{"formula": "Ni3SiO5", "sg": "P-31m", "xc": "r²SCAN+U", "average volume per atom [Å3/atom]": 11.8}
{"formula": "Be₂CuNi", "sg": "Fm3̄m", "xc": "DFT (PBE)", "average volume per atom [Å3/atom]": 9.3}
{"formula": "RhY₄LiSi₄", "sg": "C2/m", "xc": "r2SCAN meta-GGA", "average volume per atom [Å3/atom]": 20.1}
{"formula": "PbSc₃C", "sg": "Pm3̄m", "xc": "DFT (PBE)", "average volume per atom [Å3/atom]": 19.0}
{"formula": "SnS", "sg": "Pm-3m", "xc": "DFT (PBE)", "average volume per atom [Å3/atom]": 22.3, "measured": "SnS (Pnma): volume 24.19 Å³/atom (diffraction)"}
{"formula": "IrGdGe", "sg": "Pnma", "xc": "r2SCAN meta-GGA", "average volume per atom [Å3/atom]": 19.0}
{"formula": "CsB3O5", "sg": "P212121", "xc": "r²SCAN+rVV10", "average volume per atom [Å3/atom]": 13.0, "measured": "volume 13.49 Å³/atom (diffraction)"}
{"formula": "K2PbO3", "sg": "Cmc21", "xc": "DFT (PBE)", "average volume per atom [Å3/atom]": 19.5, "measured": "K2PbO3 (P63/mcm): volume 15.87 Å³/atom (diffraction)"}
{"formula": "MnCoF₄", "sg": "P2/m", "xc": "r²SCAN+U", "average volume per atom [Å3/atom]": 12.2}
{"formula": "MnPtF6", "sg": "R-3", "xc": "r2SCAN meta-GGA", "average volume per atom [Å3/atom]": 13.2, "measured": "volume 13.30 Å³/atom (diffraction)"}
{"formula": "CoRe₄Si", "sg": "I422", "xc": "r2SCAN meta-GGA", "average volume per atom [Å3/atom]": 13.4}
{"formula": "NiMo₄Hf₉", "sg": "P6₃/mmc", "xc": "r2SCAN meta-GGA", "average volume per atom [Å3/atom]": 19.5}
{"formula": "HfNi3H4", "sg": "Pmc21", "xc": "r2SCAN meta-GGA", "average volume per atom [Å3/atom]": 7.6}
{"formula": "RbNaSe", "sg": "Pnma", "xc": "r²SCAN+rVV10", "average volume per atom [Å3/atom]": 29.3}
{"formula": "Pd₃GdAs₂", "sg": "C2/m", "xc": "r2SCAN meta-GGA", "average volume per atom [Å3/atom]": 17.9}
{"formula": "MnSnF4", "sg": "Cc", "xc": "r2SCAN meta-GGA", "average volume per atom [Å3/atom]": 14.2}
{"formula": "Nb₂ClF₇", "sg": "Cm", "xc": "r²SCAN+rVV10", "average volume per atom [Å3/atom]": 15.8}
{"formula": "LiGa", "sg": "Fd-3m", "xc": "DFT (PBE)", "average volume per atom [Å3/atom]": 15.3, "measured": "volume 14.67 Å³/atom (diffraction)"}
{"formula": "(PH3)(NH3)", "sg": "Cm", "xc": "r²SCAN+D4", "average volume per atom [Å3/atom]": 11.0}
{"formula": "Cs2CrI3Br", "sg": "Fmm2", "xc": "r²SCAN+U", "average volume per atom [Å3/atom]": 51.0}
{"formula": "CuYOSe", "sg": "R3̄m", "xc": "r²SCAN+rVV10", "average volume per atom [Å3/atom]": 16.6}
{"formula": "Mn2Fe8C", "sg": "Pmma", "xc": "r2SCAN meta-GGA", "average volume per atom [Å3/atom]": 11.6}
{"formula": "VCrO₅", "sg": "P4/n", "xc": "r²SCAN+U", "average volume per atom [Å3/atom]": 12.6}
{"formula": "MnNa₆Se₄", "sg": "P6₃mc", "xc": "r²SCAN+rVV10", "average volume per atom [Å3/atom]": 24.4, "measured": "volume 25.35 Å³/atom (diffraction)"}